Computed values

HfZr₂TiO₈ (Cmm2) / DFT-PBE / average volume per atom 12.3 Å^3/atom
Ba₃CdF₈ (Pm3̄m) / DFT-PBE / average volume per atom 18.5 Å^3/atom
CaZnNI (R3m) / DFT-r2SCAN / average volume per atom 19.5 Å^3/atom
B2 NiAl (Pm3̄m), at 5 GPa / SCAN / average volume per atom 11.3 Å^3/atom; vs experimental value: NiAl (Pm-3m) at ambient pressure: volume 11.96 Å³/atom (diffraction)